Q: What does r2SCAN give for rocksalt strontia?
A: The ΔE_f is -3.01 eV/atom.
In the lab, SrO (Fm-3m) shows a formation enthalpy of -592 kJ/mol, or -3.068 eV/atom (298 K, Kubaschewski thermochemical tables).

Task: estimate the r2SCAN result for CuTaSi2 (P4/nmm, no. 129).
Answer: ΔE_f -0.36 eV/atom